We ran r2SCAN on Ca4CdO5 in I4/m, #87 and found that its ion-clamped dielectric constant (r²SCAN) is 3.85.
We ran r2SCAN on LiScTiO4 in P4122, #91 and found that its ion-clamped dielectric constant (r²SCAN) is 4.18.
When BeAl2O4 in Fd-3m, #227 is calculated with r2SCAN, the ion-clamped dielectric constant (r²SCAN) is 2.99.
When Rb2NiF6 in Fm-3m, #225 is calculated with r2SCAN, the ion-clamped dielectric constant (r²SCAN) is 2.24.
When LuTaO4 in I41/a is calculated with r2SCAN, the ion-clamped dielectric constant (r²SCAN) is 4.37. Experimentally, LuTaO4 (M'-type fergusonite, P2/a, P2/c) has an electronic permittivity of 4.18 (ceramic, 300 K, infrared reflectivity fit).
We ran r2SCAN on LuAlO3 perovskite and found that its ion-clamped dielectric constant (r²SCAN) is 3.82.
We ran r2SCAN on NaBiF4 in P4/mmm, #123 and found that its ion-clamped dielectric constant (r²SCAN) is 2.67.
When rhombohedral Al4C3 is calculated with r2SCAN, the ion-clamped dielectric constant (r²SCAN) is 7.24.
We ran r2SCAN on BaBiO2Cl in Cmcm, #63 and found that its ion-clamped dielectric constant (r²SCAN) is 3.94.
When Ba2SiSe4 in P21/m is calculated with r2SCAN, the ion-clamped dielectric constant (r²SCAN) is 5.18.
When Na5Sr2Sb3 in I4/mmm, #139 is calculated with r2SCAN, the ion-clamped dielectric constant (r²SCAN) is 7.93.
We ran r2SCAN on Al4B6O15 in R3 and found that its ion-clamped dielectric constant (r²SCAN) is 2.58.
We ran r2SCAN on Li2WO4 in I-42d, #122 and found that its ion-clamped dielectric constant (r²SCAN) is 2.80.
We ran r2SCAN on NaYTiO4 in Pnma, #62 and found that its ion-clamped dielectric constant (r²SCAN) is 3.38.
When KBr2F in P-6m2, #187 is calculated with r2SCAN, the ion-clamped dielectric constant (r²SCAN) is 3.02.
When BaBr2·2H2O in P4/nmm, #129 is calculated with r2SCAN, the ion-clamped dielectric constant (r²SCAN) is 2.99.
When Cu3TaTe4 in P-43m, #215 is calculated with r2SCAN, the ion-clamped dielectric constant (r²SCAN) is 8.86.
When ordered Sr0.25Ca0.75O in C2/m, #12 is calculated with r2SCAN, the ion-clamped dielectric constant (r²SCAN) is 3.53.
We ran r2SCAN on CuGaCl4 in P-42c and found that its ion-clamped dielectric constant (r²SCAN) is 3.17.
When Ca26MgO27 in Fm-3m, #225 is calculated with r2SCAN, the ion-clamped dielectric constant (r²SCAN) is 3.52.
When KCaP in P4/nmm, #129 is calculated with r2SCAN, the ion-clamped dielectric constant (r²SCAN) is 4.89.
When Ag3VS4 in Pmn21 is calculated with r2SCAN, the ion-clamped dielectric constant (r²SCAN) is 10.07.
When Rb2CdCl4 in I4/mmm, #139 is calculated with r2SCAN, the ion-clamped dielectric constant (r²SCAN) is 2.67.
When Rb4K4I7Br in P-43m is calculated with r2SCAN, the ion-clamped dielectric constant (r²SCAN) is 3.07.